LDA gives Mg2AgAlSe4 (I-42m, no. 121) (biaxially strained by +2.4% in the (001) plane) a mean atomic volume of 24.5 A^3/atom. PET-OMat-S (machine-learned potential) gives Ru2PdAl2 (Fmm2, no. 42) a mean atomic volume of 14.0 A^3/atom. r2SCAN gives VFeRhPt (Pmmm, no. 47) (ε_[001] = +0.5%, uniaxial) (remark: doubtful) a mean atomic volume of 13.7 A^3/atom. PBEsol+DMFT gives MnTe2 (P-3m1, no. 164) (cell parameters taken from VTe2) a largest paramagnetic-state d-shell local moment at long times of 3.172 Bohr magnetons and a largest equal-time local magnetic moment of any d shell of 3.397 Bohr magnetons. r²SCAN+SOC gives Ta (Im-3m, no. 229) (ε_[111] = +1.2%, uniaxial) a DOS within ~0.2 eV of EF of 1.327 states/eV per atom, an avg. Fermi velocity vF of 5.844 10⁵ m/s, an unscreened plasma energy averaged over polarisation directions of 8.630 eV, an in-plane Drude plasma frequency of 8.638 eV, an unscreened plasma frequency along c of 8.614 eV and a directionally averaged resistivity–mean free path product of 4.391 10⁻¹⁶ Ω m². In the lab, unstrained Ta (Im-3m) shows a plasma energy of 7.2 eV (295 K, Drude fit) and a plasma energy of 6.2 eV. r2SCAN gives K3In2Br5 (I4/mmm, no. 139) an enthalpy of formation of -1.57 eV per atom. r2SCAN predicts that Mg4Sc4ZnNi (Cmmm, no. 65) has a mean atomic volume of 20.7 A^3/atom. r²SCAN-L gives B2 TiRu a DOS within ~0.4 eV of EF of 0.287 states/eV per atom. GFN1-xTB (tight binding) predicts that Al4P3Sb (P3m1) (on the lattice of Ga4P3Sb) (remark: without LO-TO splitting) has a top zone-centre optical mode of 400 cm-1. r2SCAN gives WAl4 (I4/m) a mean atomic volume of 15.1 A^3/atom. PET-OMAD-S (machine-learned potential) gives InGa2Al2N5 (Imm2) an enthalpy of formation of -0.82 eV per atom. r2SCAN predicts that ZrSn2S2Se4 (P-3m1, no. 164) has a calculated electronic band gap of 0.51 eV. r2SCAN predicts that SrSnF6 (Fm-3m, no. 225) has a calculated electronic band gap of 6.63 eV. PET-MAD-S 1.6 (machine-learned potential) gives TiZn3Ga3 (R-3m, no. 166) an enthalpy of formation of -0.20 eV per atom. LAK predicts that TaWMoAs3 (R3, no. 146) has a DOS within ~0.2 eV of EF of 0.585 states/eV per atom. MACE-MPA-0 (machine-learned potential) gives C15 NbCr2 (biaxially strained by +1.5% in the (001) plane) (remark: without LO-TO splitting) a top zone-centre optical mode of 296 cm-1.